Calculated properties

When VZn₃ (No. 123) is calculated with DFT-r2SCAN, the shear modulus is 70 GPa and the Young's modulus is 172 GPa.

We ran DFT-r2SCAN on Ni2FeGe (Fm-3m) and found that its gain of a spin spiral over the lowest collinear order is 0.0 meV per magnetic atom, its twist of the spin spiral is 0 ° per nm and its angle from collinear of the spiral's nearest spins that turn is 0.00 °.

We ran RPBE on IrSi₄Zr₄ (No. 12) (compare: mixture) and found that its volume in RPBE is 17.55 Å³ per atom and its formation energy in RPBE is -0.976 eV per atom.

We ran DFT-r2SCAN on B₂VZr₂ (No. 127) and found that its shear modulus is 131.6 GPa and its Young's modulus is 314 GPa.

We ran DFT-r2SCAN on Mn₃Te₄ (No. 65) and found that its net moment is 1.86 μB/atom.

When CoPd₂Te₂ (No. 5) is calculated with DFT-PBEsol, the bulk modulus is 103 GPa.

When AlRu₃Sn₄ (No. 118) (ISPIN = 1) is calculated with r²SCAN+rVV10, the energy of formation is -0.22 eV/atom.

When MnRu₃Si₄ (No. 1) is calculated with DFT-r2SCAN, the energy of formation is -0.59 eV/atom.

We ran DFT-r2SCAN on Li₂SiO₃ (dilithium metasilicate) (No. 36) and found that its volume is 9.8 Å³/atom. As measured, Li2SiO3 (Cmc21) has a volume of 9.83 Å³/atom (298 K, diffraction).

When MgMn₂P₄Rh₂ (No. 11) is calculated with r²SCAN+rVV10, the density is 5.77 g/cm³, the energy above competing phases is 155 meV/atom, the cohesive energy is 4.43 eV/atom and the states at Fermi level is 0.42 per eV per atom.

We ran DFT-r2SCAN on Co₃Ga₄Li₃ (No. 147) and found that its shear modulus is 32 GPa and its Young's modulus is 77 GPa.

We ran r²SCAN+U on Bi2FeCrO6 (R3) and found that its bulk modulus is 125 GPa.

When AgBSe₂ (No. 122) is calculated with DFT-r2SCAN, the energy of formation is -0.13 eV/atom.

We ran r²SCAN+rVV10 on Ag₅NOPSb (No. 1) and found that its density is 7.83 g/cm³, its energy above competing phases is 85 meV/atom, its cohesive energy is 3.67 eV/atom and its states at Fermi level is 0.19 per eV per atom.

When AuBiW₅ (No. 99) is calculated with DFT-r2SCAN, the volume is 18.6 Å³/atom.

We ran r²SCAN+rVV10 on SnTaO4 (P2/c) and found that its net moment is 0.00 μB/atom.